DFT results

Formula, Symmetry, Method, Remark, Volume [A^3/atom], experiment
CoPtNi, P3m1, PET-OMat-S (machine-learned potential), -, 12.8, -
Ag, R-3m, DFT (r2SCAN), -, 17.4, Ag (Fm-3m): volume 17.06 Å³/atom (diffraction)
AlInO3, #161, revPBE+D3(BJ), -, 10.2, -
AlCu2GaO4, #58, DFT-PBEsol, -, 10.4, -
MoW3, #65, DFT (LDA), -, 15.4, -
aluminium antimonide, #216, DFT (r2SCAN), -, 29.6, volume 28.86 Å³/atom (diffraction)
GeMg2N4Si, #7, PET-OMAD-S (machine-learned potential), -, 11.2, -
CoIrNi2Si8, #12, DFT (LDA), -, 13.2, -
Co3GdNi2, #191, DFT-PBEsol, -, 13.2, -
strontium iron arsenide, #139, DFT-PBE, doubtful, 18.3, volume 19.04 Å³/atom (diffraction)
AlBN2, #115, revPBE, -, 8.2, -
CoFe2Ni, #123, DFT-PBE, -, 11.5, -
cadmium metatitanate, #161, MACE-MPA-0 (machine-learned potential), -, 11.8, CdTiO3 (Pna21): volume 11.03 Å³/atom (diffraction)
In2PSb, #115, PET-MAD-S 1.6 (machine-learned potential), -, 30.1, -
Cs2Rb3KBr6, Cmmm, DFT-PBE, -, 38.2, -
Mn3Pt, P63/mmc, DFT (r2SCAN), -, 11.6, Mn3Pt (Pm-3m): volume 14.08 Å³/atom (diffraction)
Si2CGe, Cm, DFT-PBE, -, 15.3, -
Hf3O8Zr, #65, MACE-MPA-0 (machine-learned potential), -, 12.9, -
CaMg8Sr3, #156, PET-MAD-S 1.6 (machine-learned potential), -, 31.3, -
Cd4Se3Te, #8, DFT-PBEsol, -, 30.2, -
Be2Br3Cl, Cm, PBEsol+D3, -, 24.2, -
Cd6Mg5HgS6Te6, P31m, DFT-PBEsol, -, 28.7, -
CuPt-ordered GaInP2, #160, PET-MAD-S 1.6 (machine-learned potential), -, 23.0, -
TaInSe2, P-6m2, PET-OMAD-S (machine-learned potential), -, 22.9, -
Mg2STe, P-6m2, DFT (LDA), -, 21.4, -
Al4As5B, #44, DFT-PBEsol, -, 20.9, -
CoMoTa2, #225, DFT-PBE, -, 15.7, -
YB2C2, P4/mbm, DFT-PBE, -, 10.2, -
S2SeSn3, #69, r2SCAN+rVV10, -, 25.0, -
LiPt, #187, DFT (LDA), -, 13.1, volume 13.62 Å³/atom (diffraction)
HgMgSe2, #115, DFT-PBEsol, -, 27.5, -
CoFeNi, #44, MEAM (force field), -, 11.4, -